With PBEsol, we obtain for ordered Ta₀.₅Nb₀.₅Si (space group Immm, #71) a V/N of 15.4 Å³/atom.
Calculations on In2GaP3 (space group Imm2) with LDA yield a ΔHf of -0.27 eV/atom.
With PBE, we obtain for rutile-type zirconia (space group P4₂/mnm, #136) (at the lattice parameters of SnO₂) a frequency of the lowest Γ-point optical mode (negative values denote imaginary frequencies) of 85.60 cm⁻¹.
Calculations on wurtzite aluminum antimonide with WC yield a calculated band gap Eg of 0.95 eV. Experiment gives AlSb (zincblende, F-43m) a band gap of 1.6 eV (0 K).
With PBE, we obtain for Pb3CdSeTe3 (space group Pmmm) a frequency of the lowest Γ-point optical mode (negative values denote imaginary frequencies) of -37.77 cm⁻¹.
Calculations on Ta2O5 (space group Cmmm) (-2.4% biaxial strain in the (001) plane) with LDA yield a calculated band gap Eg of 2.00 eV. In experiments on unstrained Ta2O5 (phase not stated), the band gap is 3.9 eV.
With LDA, we obtain for SnSiO4 (space group P-3m1) a V/N of 21.6 Å³/atom.
Calculations on α-manganese(III) oxide (space group Ia3̄, #206) (+0.75% strain applied along the [001] axis) with PBEsol yield a net magnetic moment μ of 1.60 μ_B/atom.
With MACE-MPA-0 (machine-learned potential), we obtain for GeSi₂O₆ (space group C2, #5) a V/N of 13.6 Å³/atom.
With HSE06, we obtain for MgSiO₃ (magnesium metasilicate) (space group Pmn2₁, #31) (at 2 GPa) a calculated min. direct gap of 5.283 eV. Measurements on MgSiO3 (enstatite, Pbca) at ambient pressure find a band gap of 8.8 eV (300 K, normal-incidence specular reflectance).
With PBEsol, we obtain for CdMnBi₂ (space group P4/nmm, #129) an average DOS within approximately ±0.2 eV of the Fermi level of 0.651 states/eV per atom and a maximum spin magnetic moment on a single atom of 3.542 μB.
With PET-OMat-S (machine-learned potential), we obtain for ordered Cs₀.₅Rb₀.₅GeCl₃ (space group P4/mmm, #123) a ΔHf of -1.48 eV/atom.
With PBE+D3(BJ), we obtain for HfCl₄ (hafnium tetrachloride) (space group P2/c, #13) (-1% strain applied along the [001] axis) (remark: doubtful) an average electron effective mass of 2.59 mₑ.
With MACE-MPA-0 (machine-learned potential), we obtain for ordered NbAs₀.₅P₀.₅ (space group Imm2, #44) (-1% strain applied along the [100] axis) (remark: without LO-TO splitting) an ω_max(Γ) of 295 cm⁻¹.
Calculations on 3R-gallium selenide with LDA yield a frequency of the lowest Γ-point optical mode (negative values denote imaginary frequencies) of 58.81 cm⁻¹.
Calculations on Sn3GeO8 (space group I-42m) (-1.2% biaxial strain in the (001) plane) with PBEsol yield an a of 4.893 Å, a c-axis lattice parameter of 10.77 Å, a D_calc of 7.172 g/cm^3, a mean nearest-neighbour distance of 1.924 Å, a shortest bond length from O to its first coordination sphere of 1.786 Å and a maximum first-shell bond length around oxygen of 2.234 Å.
Calculations on CdHgZnTe₃ (space group P3m1, #156) with Stillinger-Weber (force field) yield a VRH shear modulus G of 17.92 GPa, an E_Hill of 47.63 GPa, a second-order elastic constant C11 of 76.83 GPa, a second-order elastic constant C12 of 35.69 GPa, a second-order elastic constant C13 of 30.87 GPa and a second-order elastic constant C33 of 70.67 GPa.
With PBEsol, we obtain for Rb₂TeCl₃I₃ (space group R3m, #160) a V/N of 37.9 Å³/atom.
With LDA, we obtain for MgZn₆O₇ (space group R3m, #160) a V/N of 11.5 Å³/atom.
With rVV10, we obtain for Pb₃SeO₆ (space group Cmcm, #63) a calculated band gap Eg of 1.68 eV.
With PBE, we obtain for Be15V6Mn8 (space group Fm-3m) a maximum spin magnetic moment on a single atom of 1.270 μB.
With PBEsol, we obtain for Al₂NiAg (space group R3m, #160) a V/N of 14.5 Å³/atom.
With optB88-vdW, we obtain for ordered Zr₀.₅Hf₀.₅MoSi₂ (space group Pmm2, #25) a V/N of 16.9 Å³/atom.
With BLYP, we obtain for Ba8Sb4OH2 (space group I4/mmm) (remark: doubtful: it includes the strain energy of another functional's geometry) a ΔHf of -1.17 eV/atom.
With r2SCAN, we obtain for ordered Al₀.₅Sc₀.₂₅In₀.₂₅N (space group I4̄m2, #119) a V/N of 10.3 Å³/atom.
Calculations on Hg2GeSe4 (space group Fmm2) with PET-OMAD-S (machine-learned potential) yield a V/N of 27.7 Å³/atom. Measurements on Hg2GeSe4 (I-4) find a volume of 25.87 Å³/atom (150 K, diffraction).
Calculations on 1H-CaAlSi (space group P-6m2) (+0.5% biaxial strain in the (0001) plane) with PBE yield a lattice strain perpendicular to the (0001) planes of -0.244 %.
Calculations on antifluorite rubidium selenide with SCAN yield a V/N of 42.9 Å³/atom. Measurements on it find a volume of 42.97 Å³/atom (diffraction).
With LDA, we obtain for ordered Hf₀.₇₅Zr₀.₂₅Se₂ (space group P2/m, #10) (biaxial ε∥ = +0.75%, (100) plane) a calculated band gap Eg of 0.16 eV.
Calculations on H₂SO₄ (sulfuric acid) (space group P2₁2₁2₁, #19) with r²SCAN+rVV10 yield a calculated band gap Eg of 7.01 eV.
With PET-OMat-S (machine-learned potential), we obtain for Pb₇SeTe₆ (space group C2/m, #12) a ΔHf of -0.43 eV/atom.
With LDA, we obtain for SiSn (space group C2/c) a ΔHf of 0.18 eV/atom.